Calculated properties

## ordered Cd0.5Zn0.5Se (space group Cm)
r2SCAN+rVV10 results
volume per atom: 25 A^3/atom

## LaNi2AsN (space group Cmcm)
DFT (r2SCAN) results
volume per atom: 15 A^3/atom

## HgCdTe2 (space group R3m)
r2SCAN+rVV10 results
volume per atom: 35 A^3/atom

## C21H14NOP (space group P21)
r2SCAN+rVV10 results
volume per atom: 10 A^3/atom

## (Bi0.75Fe0.25)2S3 (space group P1), random substitutional alloy
r2SCAN+rVV10 results
remark: The cell didn't keep the structure that is given, since its atoms moved up to 1.2 Å from their sites, so its values are those of a distorted form
volume per atom: 26 A^3/atom

## Hf0.233Zn0.767Rh (space group Pm-3m), random substitutional alloy
DFT (r2SCAN) results
volume per atom: 14 A^3/atom

## YTi0.25Al0.75O3 (space group Pnma), random substitutional alloy
r2SCAN+U results
volume per atom: 11 A^3/atom

## EuNO5H2 (space group P21)
r2SCAN+rVV10 results
volume per atom: 10 A^3/atom

## Ni0.746Cu0.254 (space group Fm-3m), random substitutional alloy
DFT (r2SCAN) results
volume per atom: 11 A^3/atom

## NiZrSb (space group Pnma)
DFT (r2SCAN) results
volume per atom: 18 A^3/atom

## Zr0.75Y0.25IrSi (space group Pnma), random substitutional alloy
DFT (r2SCAN) results
volume per atom: 16 A^3/atom

## BeTe0.492Se0.508 (space group F-43m), random alloy
DFT (r2SCAN) results
volume per atom: 20 A^3/atom

## NiIr3O6 (space group P2/m)
DFT (r2SCAN) results
volume per atom: 11 A^3/atom

## AlZr4N3 (space group P63/mmc)
DFT (r2SCAN) results
volume per atom: 14 A^3/atom

## Al4BaO7 (space group Pnma)
DFT (r2SCAN) results
volume per atom: 14 A^3/atom

## Al2MgTe4 (space group R-3m)
r2SCAN+rVV10 results
volume per atom: 31 A^3/atom

## Ca0.375Y0.625VO3 (space group Pnma), random alloy
r2SCAN+U results
volume per atom: 11 A^3/atom

## Ta4Ag2O11 (space group R-3c)
DFT (r2SCAN) results
volume per atom: 12 A^3/atom

## Sr3Ga2O6 (space group I4/mmm)
DFT (r2SCAN) results
volume per atom: 14 A^3/atom

## Mg(Ta0.107Bi0.893)2O6 (space group P42/mnm), random substitutional alloy
DFT (r2SCAN) results
volume per atom: 13 A^3/atom

## CdTeS (S fraction 0.257) (space group F-43m), random substitutional alloy
r2SCAN+rVV10 results
volume per atom: 32 A^3/atom

## Ca2I3Cl (space group C2/m)
r2SCAN+rVV10 results
volume per atom: 38 A^3/atom

## cubic HfO2
DFT (r2SCAN) results
volume per atom: 11 A^3/atom
measured: volume = 11.15 Å³/atom (diffraction)

## (Lu0.875Gd0.125)2O3 (space group Ia-3), random substitutional alloy
DFT (r2SCAN) results
volume per atom: 14 A^3/atom